Task: estimate the r2SCAN+rVV10 result for Co₃Al₂B₂ [No. 65].
Answer: calculated band gap 0.00 eV

Task: estimate the r2SCAN result for Zr2S2SeTe [P3m1] (+1.5% biaxial strain in the (0001) plane).
Answer: density of states within about 0.2 eV of the Fermi level 0.223 states/eV per atom

Task: estimate the PBEsol+D3(BJ) result for Ba₂C [No. 129].
Answer: volume 42.5 Å³ per atom

Measurements on SrUO4 (R-3m) find a formation enthalpy of -469.6 kcal/mol, or -3.394 eV/atom (α, 298 K, solution calorimetry).
Q: What does PBEsol give for rhombohedral SrUO₄?
A: The formation energy is -3.25 eV per atom.

Task: estimate the PBEsol result for Ba₄Pt₂ZnCuSb₄ [No. 44] (-2% uniaxial strain parallel to [001]).
Answer: volume 28.7 Å³ per atom

Q: What does r2SCAN give for Sc2InGaN4 [R3m] (+2.4% uniaxial strain along [0001])?
A: The calculated smallest direct gap is 1.696 eV.

Q: What does HSE06+D3(BJ) give for Hf2NbSe2Te4 [P3m1]?
A: The calculated band gap is 0.00 eV.

Task: estimate the HISS result for La₂GaTe [No. 123].
Answer: lowest optical phonon at the zone centre (negative if imaginary) 63.80 cm⁻¹

Q: What does evGW@r2SCAN give for ScHOSe [No. 11]?
A: The calculated band gap is 3.64 eV.

Q: What does HSE06 give for Na2PbGeSe4 [Cm] (+0.75% biaxial strain in the (010) plane)?
A: The lowest optical phonon at the zone centre (negative if imaginary) is 39.83 cm⁻¹.

Q: What does r2SCAN give for CuCdGaS₃ [No. 8] (remark: doubtful)?
A: The hole mass (harmonic mean over directions) is 0.395 m_e.

Task: estimate the r2SCAN result for HfCo₂Ag [No. 123].
Answer: density 11.87 g/cm³, mean distance to the nearest neighbour 2.668 Å, lattice constant a 4.004 Å, lattice constant c 3.526 Å and mean distance from the Ag site to its 12 nearest neighbours 2.722 Å

Q: What does vdW-DF-cx give for CdGeN₂ [No. 122]?
A: The volume is 13.4 Å³ per atom.

Q: What does PBEsol give for Hf₂Ge [No. 140] (+1% uniaxial strain parallel to [110]) (remark: without LO-TO splitting)?
A: The highest zone-center phonon frequency is 258 cm⁻¹.

Task: estimate the MACE-MPA-0 (machine-learned potential) result for Ag₄Ni [No. 69].
Answer: volume 16.6 Å³ per atom

Experiment gives unstrained Ba2SnO4 (I4/mmm) a volume of 16.17 Å³/atom (diffraction).
Task: estimate the rigid-ion Morse (force field) result for Ruddlesden-Popper Ba2SnO4 [I4/mmm] (+1.5% uniaxial strain along [100]).
Answer: volume 16.5 Å³ per atom